First-principles data

formula & space group & case & theory & remark & formation energy [eV per atom] & observed \\
\hline
ordered AlAs0.75Sb0.25 & Cm & - & PBE & doubtful: it includes the strain energy of another functional's geometry & -0.38 & - \\
BaPbHf2O6 & Amm2 & - & PBEsol & - & -3.10 & - \\
Sc2Ti2S7 & C2/m & - & revTPSS & doubtful: it includes the strain energy of another functional's geometry & -1.43 & - \\
ordered SnS0.25Se0.25Te1.5 & P3m1 & - & PBEsol & doubtful: it includes the strain energy of another functional's geometry & -0.06 & - \\
TaW2ReSe8 & Pmm2 & - & PET-OMat-S (machine-learned potential) & doubtful: it includes the strain energy of another functional's geometry & -0.49 & - \\
CeNi4Sn & Cmmm & - & PBE & - & -0.38 & - \\
copper(I) selenide & Cmcm & - & r2SCAN & - & -0.08 & Cu2Se (phase not stated): formation enthalpy -59.4 kJ/mol (298 K) \\
ZnRuP2 & R3m & - & PET-OMat-S (machine-learned potential) & - & -0.07 & - \\
GaSc5N6 & P-6m2 & - & PBE & doubtful: it includes the strain energy of another functional's geometry & -1.52 & - \\
SiMoN2 & P3m1 & - & PBE & - & -0.60 & - \\
ordered Sn0.125Ge0.875S & Cm & - & LDA & doubtful: it includes the strain energy of another functional's geometry & -0.35 & - \\
lithium iron phosphate & I-4 & FM spin arrangement & PBEsol & - & -1.95 & LiFePO4 (Pnma): formation enthalpy -1616 kJ/mol (high-temperature drop calorimetry) \\
AgMg2InSe4 & Cm & - & WC & doubtful: it includes the strain energy of another functional's geometry & -0.78 & - \\
Mg5CuO6 & P2/m & - & MACE-MPA-0 (machine-learned potential) & - & -2.42 & - \\
SbNbTe4 & P-6m2 & - & PBE+D3(BJ) & - & -0.14 & - \\
Mg2Au3Zn & R-3m & - & r2SCAN & doubtful: it includes the strain energy of another functional's geometry & -0.38 & - \\
manganese ditelluride & Pa-3 & - & LDA & doubtful & -0.11 & formation enthalpy -125.6 kJ/mol \\
Ru5Cu3 & Im-3m & - & PBEsol & - & 0.53 & - \\
MgSnO2 & P4mm & - & r2SCAN & doubtful: it includes the strain energy of another functional's geometry & -1.89 & - \\
Sr2CdGaBi4 & I-4m2 & - & PBE & - & -0.44 & - \\
Pt2Cu3Al5 & P4/mmm & - & PBEsol & doubtful: it includes the strain energy of another functional's geometry & -0.49 & - \\
Mg2PdIn & F-43m & - & PBEsol & - & -0.38 & - \\
sodium tellurite & Pma2 & - & MACE-MPA-0 (machine-learned potential) & doubtful: it includes the strain energy of another functional's geometry & -1.60 & Na2TeO3 (P21/c): formation enthalpy -1003 kJ/mol \\
ZrNi5 & F-43m & - & r2SCAN+rVV10 & - & -0.29 & formation enthalpy -0.362 eV per atom \\